Computed values

orthorhombic ordered In0.75Ga0.25As0.25Sb0.75 (Pmm2, #25)
functional: DFT-PBEsol
lattice constant a: 4.455 Å
lattice constant b: 4.467 Å
lattice constant c: 12.64 Å
density: 5.638 g/cm³
mean distance to the nearest neighbour: 2.707 Å

trigonal BaCd2P2 (P-3m1, #164), +1% equibiaxial strain in (11-20)
functional: DFT-PBEsol
hole mass (harmonic mean over directions): 0.137 m_e

4H-SiC (P63mc), -2.4% biaxial strain in the (0001) plane
functional: PET-OMAD-S (machine-learned potential)
volume: 9.9 Å³/atom
lab value: unstrained SiC (R3m): volume 10.35 Å³/atom (diffraction)

orthorhombic TaWMo2P4 (Amm2, #38), +1% equibiaxial strain in (001)
functional: DFT-PBEsol
volume: 14.7 Å³/atom

orthorhombic HfMoSi (Pnma, #62)
functional: DFT-PBEsol
volume: 16.2 Å³/atom

Cr2SbTe (P-6m2)
functional: DFT-r2SCAN
lattice constant a: 4.056 Å
lattice constant c: 6.269 Å
density: 6.571 g/cm³
mean distance to the nearest neighbour: 2.805 Å
shortest distance from Te to its first shell of neighbours: 2.844 Å
longest distance from Te to its first shell of neighbours: 2.844 Å

tetragonal ordered Ca2Sb0.5As0.5 (I4mm, #107)
functional: PBE+D3
remark: without LO-TO splitting
top optical phonon: 237 cm-1

trigonal InGa2PAs2 (P3m1, #156)
functional: DFT-PBE
shear modulus (Hill average): 35.43 GPa
Young's modulus (Hill average): 88.52 GPa
elastic constant C11: 109.2 GPa
elastic constant C12: 34.31 GPa
elastic constant C13: 29.33 GPa
elastic constant C33: 125.4 GPa